Simulation summary

| Compound | Space group | expt. | Method | Direction-averaged ρλ [10⁻¹⁶ Ω m²] | Resistivity–mean free path product in the basal plane [10⁻¹⁶ Ω m²] | c-axis resistivity–mean free path product [10⁻¹⁶ Ω m²] | Poisson's ratio (Voigt–Reuss–Hill average) | vL (polycrystal) [km s⁻¹] | vt (polycrystal) [km s⁻¹] |
|---|---|---|---|---|---|---|---|---|---|
| TiNbCN | P3m1 | TiNbCN (alloy, Fm-3m): Poisson's ratio = 0.22 (sound velocity) | DFT-PBEsol | 10.15 | 9.235 | 12.65 | 0.314 | 8.124 | 4.233 |